Computed values

yttrium nitride, film, in (001) orientation,, slab thickness of about 7 Å; PBEsol; unit-cell parameter a: 3.433 angstrom; mean nearest-neighbor separation: 2.350 angstrom; separation of the outermost nuclei along the surface normal: 4.730 angstrom
HfSn3S6Se2, 2D form; PBEsol; ΔE_mix vs. isostructural 2D Sn2S3Se and 2D Hf2S3Se: 46.33 meV/atom
intermetallic MnFe2Ni (110) (space group Pmmm, #47), t_film = 4.1 Å; PBEsol; average DOS within approximately ±0.2 eV of the Fermi level: 1.133 states/eV per atom; spin polarization near the Fermi level: -68.61 %; maximum atom-resolved spin moment: 3.714 μ_B
InBNSb (space group R3m), (11-20) surface, 3.6 Å film; r²SCAN; conduction band minimum below the vacuum level: 3.3 eV
zirconium triselenide (space group P21/m, #11); PBE (remark: doubtful: it includes the strain energy of another functional's geometry); enthalpy of formation: -1.0 eV atom⁻¹
GaS (space group R-3m), sheet, 3 layers; HSE06@PBE; calculated energy gap: 2.6 eV; vs experiment: GaS (3-layer polytype, R-3m): band gap = 2.55 eV (film, room-temperature photoluminescence)
platinum palladium silicide PtPdSi (space group I-4m2, #119); PBEsol; average DOS within approximately ±0.4 eV of the Fermi level: 0.414 states/eV per atom
indium antimonide (010) (space group Pmmn, #59), t_film = 6.1 Å; PBE; E_vac − E_F: 4.9 eV; vs experiment: InSb (zinc blende, F-43m): work function = 4.77 eV
Pd (space group Fm-3m), (111) surface, 8.9 Å film; PBE; surface formation energy: 1.4 J m⁻²; vs experiment: Pd (fcc, Fm-3m): mean surface energy = 2.1 J/m²
tetragonal hafnium oxide (100), t_film = 5.3 Å; PBE0@PBE; calculated energy gap: 4.9 eV; vs experiment: bulk HfO2 (phase not stated): band gap = 5.9 eV
SnGeSi4O12 (space group C2); PBE; crystallographic density D_x: 3.830 g/cm³; mean nearest-neighbor separation: 1.666 angstrom; unit-cell parameter a: 9.689 angstrom; length of lattice vector b: 8.788 angstrom; c-axis lattice parameter: 5.374 angstrom; ∠(a, c) of the conventional cell: 110.0 deg
lanthanum orthoantimonate (100) (space group Pbcn, #60), t_film = 8.1 Å; r²SCAN+D3(BJ); IP: 6.9 eV